DFT results

When AlScSe3 [Pm, monoclinic] is calculated with rev-vdW-DF2, the cell volume per atom is 25.5 A^3/atom.
When WOBr3 [C2] is calculated with r2SCANh, the cell volume per atom is 27.0 A^3/atom.
We ran r2SCAN meta-GGA on Au4Ta [I4/mmm, tetragonal] and found that its cell volume per atom is 17.4 A^3/atom.
When NiAs-type manganese(II) selenide [P63/mmc, hexagonal] is calculated with HSE06 hybrid DFT, the cell volume per atom is 20.2 A^3/atom. In experiments on MnSe (P63mc), the volume is 24.70 Å³/atom (diffraction).
We ran r2SCAN+rVV10 on ThOsC6N6 [P312, trigonal] and found that its cell volume per atom is 18.8 A^3/atom.
When Al2Be2Mn [P-1, triclinic] is calculated with r2SCAN meta-GGA, the cell volume per atom is 12.9 A^3/atom.
When lead fluoride iodide [P4/nmm, tetragonal] is calculated with rev-vdW-DF2, the cell volume per atom is 26.7 A^3/atom. In experiments on it, the volume is 26.33 Å³/atom (293 K, diffraction).
We ran DFT (PBE) on Pd6MnSc [Fm-3m, cubic] and found that its cell volume per atom is 15.6 A^3/atom.
We ran r2SCAN meta-GGA on TiOF [P4/mmm] and found that its cell volume per atom is 10.7 A^3/atom.
When LiSrSb [P-6m2] is calculated with r2SCAN+rVV10, the cell volume per atom is 28.4 A^3/atom. As measured, LiSrSb (Pnma) has a volume of 27.29 Å³/atom (diffraction).
When ZrSc3S4 [Pm-3m, cubic] is calculated with DFT (PBE), the cell volume per atom is 17.8 A^3/atom.
We ran r2SCAN+rVV10 on Pr3CBr5 [P-1] and found that its cell volume per atom is 30.9 A^3/atom.